Simulation summary

GGA-PBEsol predicts that orthorhombic ordered Hf₀.₅Zr₀.₅O₂ (space group Pmmn) (sheared by +1.5% between the [010] and [100] axes) (remark: without LO-TO splitting) has an ω_max(Γ) of 657 1/cm. PET-MAD-S 1.6 (machine-learned potential) predicts that rhombohedral LiBrF₂ (space group R3̄m) (remark: without LO-TO splitting) has an ω_max(Γ) of 470 1/cm. r²SCAN+D3(BJ) gives ZrSn3Te8 (space group R-3m) (remark: without LO-TO splitting) an ω_max(Γ) of 195 1/cm. r²SCAN gives tetragonal ReAlGe (space group P4/nmm) (remark: without LO-TO splitting) an ω_max(Γ) of 423 1/cm. PET-OMat-S (machine-learned potential) gives Ba2AgP (space group R3m) (remark: without LO-TO splitting) an ω_max(Γ) of 194 1/cm. GGA-PBEsol gives rhombohedral YSc₂AlN₄ (space group R3m) (remark: without LO-TO splitting) an ω_max(Γ) of 665 1/cm. optPBE-vdW predicts that tetragonal Hf₃Ag (space group P4/mmm) (remark: without LO-TO splitting) has an ω_max(Γ) of 150 1/cm. r²SCAN predicts that rhombohedral Hg₇S₄Te₃ (space group R3m) (remark: without LO-TO splitting) has an ω_max(Γ) of 269 1/cm. DFT-LDA predicts that infinite-layer CaCuO₂ (-0.75% strain applied along the [110] axis) (remark: without LO-TO splitting) has an ω_max(Γ) of 643 1/cm. Experimentally, CaCuO2 (infinite-layer, P4/mmm) has a highest zone-centre phonon of 573 cm⁻¹ (film, 300 K, infrared reflectivity). PET-OMAD-S (machine-learned potential) predicts that trigonal Lu₂ZrN₃ (space group P3̄m1) (remark: without LO-TO splitting) has an ω_max(Γ) of 612 1/cm. PET-OMat-S (machine-learned potential) predicts that tetragonal La₁₀CuAu (space group I4/mmm) (remark: without LO-TO splitting) has an ω_max(Γ) of 98 1/cm. SevenNet-0 (machine-learned potential) predicts that cubic Mg₃Lu (space group Fm3̄m) (remark: without LO-TO splitting) has an ω_max(Γ) of 188 1/cm. DFT-LDA gives tetragonal LiAgZnSiSe₄ (space group I4̄) (remark: without LO-TO splitting) an ω_max(Γ) of 435 1/cm. GGA-PBEsol predicts that Sr2CuZn (space group R3m) (on the lattice of Sr2PtZn) (remark: without LO-TO splitting) has an ω_max(Γ) of 163 1/cm. GGA-PBEsol predicts that Sr2CuO3 (space group Immm) (+1.2% biaxial strain in the (001) plane) (remark: without LO-TO splitting) has an ω_max(Γ) of 499 1/cm. HSE12 predicts that tetragonal HfRuNiSi₂ (space group I4̄m2) (remark: without LO-TO splitting) has an ω_max(Γ) of 546 1/cm. HSE predicts that cubic Fe₃Zn (space group Pm3̄m) (remark: without LO-TO splitting) has an ω_max(Γ) of 250 1/cm. DFT-LDA predicts that orthorhombic LiTlCl₂ (space group Cmcm) (remark: without LO-TO splitting) has an ω_max(Γ) of 405 1/cm. HSE gives orthorhombic Ga₃AlPSb₃ (space group Amm2) (same cell size and shape as Ga₃AlPAs₃) (remark: without LO-TO splitting) an ω_max(Γ) of 434 1/cm. GGA-PBEsol gives MgZn4S3Te2 (space group R3m) (remark: without LO-TO splitting) an ω_max(Γ) of 334 1/cm. SevenNet-0 (machine-learned potential) predicts that TiOsCoGa (space group F-43m) (on the lattice of TiFeCoGa) (remark: without LO-TO splitting) has an ω_max(Γ) of 238 1/cm. PET-MAD-S 1.6 (machine-learned potential) gives tetragonal CaAuSi₃ (space group I4mm) (remark: without LO-TO splitting) an ω_max(Γ) of 389 1/cm. GGA-PBEsol predicts that rock-salt MgSe (space group Fm-3m) (remark: without LO-TO splitting) has an ω_max(Γ) of 190 1/cm. r²SCAN predicts that hexagonal SrNiP (space group P6̄m2) (same cell size and shape as SrPtP) (remark: without LO-TO splitting) has an ω_max(Γ) of 224 1/cm.